Simulation summary

At the DD-r2SCANH with spin-orbit coupling level, monoclinic Bi7O5F11 [C2, #5] shows a computed band gap Eg of 5.77 eV. Experiment gives it a band gap of 4.05 eV (UV-vis diffuse reflectance). At the HSE06 level, rhombohedral Ga3O3N [R-3m, #166] shows a computed band gap Eg of 3.39 eV. According to HSE06+D3, tetragonal Ga2SiTe [I-42d, #122] has a computed band gap Eg of 1.38 eV. At the r2SCAN level, cubic MgSc2S4 [Fd-3m, #227] shows a computed band gap Eg of 1.99 eV. Experimentally, it has a band gap of 3.0 eV (powder, 300 K, optical). According to HSE06, triclinic ordered GeSe0.25S0.75 [P-1, #2] has a computed band gap Eg of 1.65 eV. At the HSE06 level, monoclinic BaGeO3 [P21/c, #14] shows a computed band gap Eg of 5.25 eV. At the HSE06 level, monoclinic TiV2O4 [C2/m, #12] shows a computed band gap Eg of 1.16 eV. According to an optimally tuned hybrid with spin-orbit coupling, β-NaFeO2-type LiInSe2 has a computed band gap Eg of 3.16 eV. Measurements on it find a band gap of 2.83 eV (298 K). At the HSE06 level, galena (PbS) [Fm-3m] shows a computed band gap Eg of 0.84 eV. Measurements on it find a band gap of 0.42 eV (300 K). According to HSE06, (NO2)8Pt(AsF6)7F6 [P-1] has a computed band gap Eg of 1.75 eV. According to G0W0 with spin-orbit coupling, ZrSiO4 [I41/amd] has a computed band gap Eg of 7.30 eV. When it is measured, the band gap is 6.5 eV (body-centred tetragonal, approximate experimental value). At the HSE06 level, cubic perovskite SrZrO3 shows a computed band gap Eg of 4.87 eV. According to r2SCAN+rVV10, monoclinic BaLaTe4 [C2/m, #12] has a computed band gap Eg of 0.00 eV. At the HSE06 level, C18F16 [P-1] shows a computed band gap Eg of 3.53 eV. According to r2SCAN, orthorhombic MgTa2O6 [Pbcn, #60] has a computed band gap Eg of 4.68 eV. As measured, MgTa2O6 (P42/mnm) has a band gap of 4.28 eV (absorption edge in optical transmission). At the HSE06+D3 level, Pb24O23Se [Amm2] shows a computed band gap Eg of 1.89 eV. At the HSE06 level, rhombohedral ZnIn2SnO6 [R3, #146] shows a computed band gap Eg of 3.04 eV. At the r2SCAN level, monoclinic Cs3AlTe3 [P21/c, #14] shows a computed band gap Eg of 2.67 eV. At the B3LYP level, rhombohedral TlAu31S16 [R-3m, #166] shows a computed band gap Eg of 2.66 eV. At the HSE06 level, orthorhombic MgB2C2 [Pnnm, #58] shows a computed band gap Eg of 2.19 eV. At the HSE06 level, trigonal ordered Ge0.25Si0.75O2 [P3221, #154] shows a computed band gap Eg of 6.94 eV. At the GW (G0W0 from HSE06) level, tetragonal In2SnTe [I-42d, #122] (start: HSE06) shows a computed band gap Eg of 0.35 eV. According to r2SCAN, triclinic Cu33Ag7 [P1, #1] has a computed band gap Eg of 0.00 eV. According to G0W0 with spin-orbit coupling, orthorhombic Hg2MoO3(SeO3) [Pbcm, #57] has a computed band gap Eg of 3.51 eV.